DFT results

We ran r2SCAN+D3(BJ) on tetragonal HgAt2 (space group P4_2/nmc, tetragonal) and found that its hole mass (harmonic mean over directions) is 0.265 m_e. When rhombohedral PdNi2Ge4 (space group R-3m, rhombohedral) is calculated with BEEF-vdW, the formation energy is -0.21 eV per atom. We ran r²SCAN on LiO (space group P42/mnm) and found that its volume is 9.5 Å³ per atom. In experiments on LiO (P63/mmc), the volume is 8.47 Å³/atom (diffraction). We ran PBEsol on tetragonal Sc2CuAg (space group P4/mmm, tetragonal) and found that its bulk modulus is 94 GPa. We ran rVV10 on rhombohedral Al7As2Sb5 (space group R3m, rhombohedral) (+2% uniaxial strain along [11-20]) and found that its theoretical band gap is 0.18 eV. When CaBi (space group P63/mmc) (-1.6% biaxial strain in the (0001) plane) is calculated with PET-OMat-S (machine-learned potential), the energy relative to the unstrained cell is 5.636 meV/atom and the mean in-plane stress, positive in tension is -1.690 GPa. We ran SCAN+rVV10 on tetragonal Ca2GeTe2F2 (space group P-4m2, tetragonal) and found that its formation energy is -2.25 eV per atom. When LaHfAs2 (space group R-3m) is calculated with MACE-MPA-0 (machine-learned potential), the shear modulus (Hill average) is 55.86 GPa, the Young's modulus (Hill average) is 138.7 GPa, the elastic constant C11 is 155.7 GPa, the elastic constant C12 is 44.99 GPa, the elastic constant C13 is 64.14 GPa and the elastic constant C33 is 148.1 GPa.